Comparing methods with experiment: lattice constant a

LaAgBi2 (P4/nmm): lab: 4.582 Å (tetragonal layered, CaMnBi2-type, powder X-ray diffraction) | calculated: r²SCAN 4.562 Å
inverse perovskite Sc3InN: lab: 4.448 Å (diffraction) | calculated: LDA 4.368 Å; r²SCAN 4.463 Å; PBE 4.471 Å; PBEsol 4.416 Å
α-LiFeO2-type LiInO2: lab: 4.316 Å (tetragonal, α-LiFeO2 type, X-ray diffraction); 4.3 Å (tetragonal α-LiFeO2 structure) | calculated: r²SCAN 4.333 Å; PBE 4.375 Å; PBEsol 4.339 Å
ZnRe2O8 (P-3m1): lab: 5.731 Å (single crystal, 295 K, single-crystal X-ray diffraction) | calculated: r2SCAN+D3(BJ) 5.733 Å
KLiSe (P4/nmm): lab: 4.517 Å (Guinier X-ray powder diffraction) | calculated: PBEsol 4.458 Å; r²SCAN 4.494 Å
UOF4 (R3m): lab: 13.095 Å (diffraction); 13.22 Å (rhombohedral, X-ray diffraction) | calculated: PBEsol 13.33 Å
Zr6Fe16Si7 (Fm-3m): lab: 11.53 Å (polycrystal, X-ray powder diffraction) | calculated: PBE 11.44 Å
CaZn2As2 (P-3m1): lab: 4.162 Å (CaAl2Si2 type, X-ray diffraction) | calculated: PBEsol 4.125 Å; PBE 4.193 Å; r²SCAN 4.151 Å
trigonal Ge4Sb2Te7: lab: 4.207 Å (trigonal) | calculated: r2SCAN+rVV10 4.23 Å
α-CoI2 (P-3m1): lab: 3.96 Å; 3.97 Å (CdI2 type); 3.968 Å (CdI2 type) | calculated: r²SCAN 4.044 Å; PBE 3.889 Å; PBEsol 3.797 Å; HSEsol 4.005 Å; HSE06 4.063 Å; r2SCANh 4.06 Å; PBE0 4.061 Å; r2SCAN+U+rVV10 4.039 Å
Heusler TmCu2In: lab: 6.539 Å (MnCu2Al type); 6.511 Å (diffraction) | calculated: PBEsol 6.528 Å
ZrOsP (P-62m): lab: 6.46 Å (ordered Fe2P type) | calculated: r²SCAN 6.431 Å
Rb2IrF6 (P-3m1): lab: 5.97 Å (hexagonal, X-ray powder diffraction); 5.978 Å (trigonal, powder, 295 K, synchrotron XRPD); 5.972 Å (296 K, diffraction) | calculated: PBE 6.086 Å
La3AlO (Pm-3m): lab: 5.032 Å (X-ray powder diffraction) | calculated: r²SCAN 5.039 Å
KGdO2 (R-3m): lab: 3.51 Å (α-NaFeO2 type, X-ray powder diffraction) | calculated: PBEsol 3.497 Å
Eu2RuH6 (Fm-3m): lab: 7.566 Å (Sr2RuH6 type, X-ray powder diffraction) | calculated: PBEsol 7.341 Å